[v2-sregTM] MgPt2Zn2Ga2 (R-3m): density of states within about 0.4 eV of the Fermi level = 0.266 states/eV per atom
[GGA-PBEsol] ZrTa7Co2Ni2 (Cmm2): formation energy = -0.3 eV/atom
[GGA-PBEsol] Zr3RuRh2 (P-3m1) (remark: without LO-TO splitting): highest zone-center phonon frequency = 192 cm-1
[GGA-PBEsol] BeRbCl₃ (No. 36), Hᵢ⁰ defect, cell size N_atoms = 30: net spin moment of the cell = 1 μB, largest spin moment on one atom = 0.220 μB
[GGA-PBEsol] MnSr₂Ge₂O₇ melilite, P(O) defect (site 2 of 3), site fraction 1/28: substitution energy = 4.3 eV
[r2SCAN+D3(BJ)] ZnPS₃ (No. 2), 2D form, 1-layer-thick film: calculated band gap = 3.5 eV; vs measured: bulk ZnPS3 (C2/m): band gap = 3.5 eV
[HISS] Ba2TmNbO6 (Fm-3m), Cs substituting for Ba, 1 in 8: spin polarisation near the Fermi level = -100 %, net spin moment of the cell = 9 μB, largest spin moment on one atom = 2.161 μB
[HSE] TiHfMg₂N₄ (No. 10), Ta(Hf) defect, site fraction 1/4: calculated widest gap near the Fermi level = 1.383 eV, calculated gap between filled and empty levels = 0.000 eV
[PET-OMat-S (machine-learned potential)] ZrHf₄S₉Te (No. 156), V(Hf)⁰ defect (site 1 of 4), pure-element reservoirs, 45-atom supercell (remark: doubtful: it includes the strain energy of another functional's geometry): formation energy = 4.2 eV
[MACE-MPA-0 (machine-learned potential)] Ba₄SbTe₂Cl (No. 139), (100) surface plane, t_film = 6.9 Å: surface energy = 0.2 J/m2
[HSE] ZnCo₄Si₃ (No. 146), Zn(Co)⁰ defect (next to 6 Co, 5 Si and 2 Zn), pure-element reservoirs, 32-atom supercell (remark: doubtful: it includes the strain energy of another functional's geometry): formation energy = 1.5 eV
[r²SCAN] IrPt (I41/amd), (001) surface, 3.9 Å film (remark: doubtful): density of states within about 0.2 eV of the Fermi level = 1.409 states/eV per atom
[HSE] In₃Cs (No. 22), Pb(In) defect (6-fold site), site fraction 1/18: substitution energy = 0.4 eV
[r²SCAN] InGdMg (No. 189): largest spin moment on one atom = 6.840 μB
[optB88-vdW] HgZn3Se4 (P3m1) (remark: doubtful: the gap is so narrow that the bands may be inverted): hole mass (harmonic mean over directions) = 0.150 m_e
[Stillinger-Weber (force field)] Cd5Se2STe2 (Imm2): volume = 29 Å³/atom